crystal; space group; functional; remark; net magnetic moment μ [μB/atom]; observed
cerium ruthenium phosphide CeRu4P12; Im-3; OFR2; -; 0.0; -
EuOs4Sb12; Im-3; LAK; -; 0.3; saturation moment per atom = 0.3529 μB (1.8 K, magnetisation)
GdIr2; Fd-3m; rev-vdW-DF2; -; 2.3; saturation moment per atom = 2.28 μB (cubic Laves)
pyrochlore Cd2Re2O7; -; MS2; in its own antiferromagnetic order; 0.0; -
pyrite-type NiS2; Pa-3; revTPSS; in its own antiferromagnetic order; 0.0; -
chromium antimonide CrSb2; Pnnm; vdW-DF2; in its own antiferromagnetic order; 0.0; CrSb2 (I4/mcm): saturation moment per atom = 0.4 μB (saturation moment)
skutterudite LaRu4P12; -; PBE; -; 0.0; -
CuAl2O4; Fd-3m; BEEF-vdW; -; 0.1; -
Gd(NO3)(OH)2; P21; r²SCANh; in its own antiferromagnetic order; 0.0; -
Heusler Cu2MnIn; -; LAK; -; 1.0; saturation moment per atom = 0.988 μB (L2_1)
D022 VNi3; I4/mmm; LDA; -; 0.0; -
lutetium cobalt carbide LuCoC2; Amm2; r²SCAN; -; 0.0; -
chalcopyrite AgFeSe2; -; revPBE; in its own antiferromagnetic order; 0.0; -
vanadium germanide V5Ge3; I4/mcm; BEEF-vdW; -; 0.0; -
corundum-type V2O3; R-3c; r²SCAN; in its own antiferromagnetic order; 0.0; -
B19 TiPt; -; vdW-DF-cx; -; 0.0; -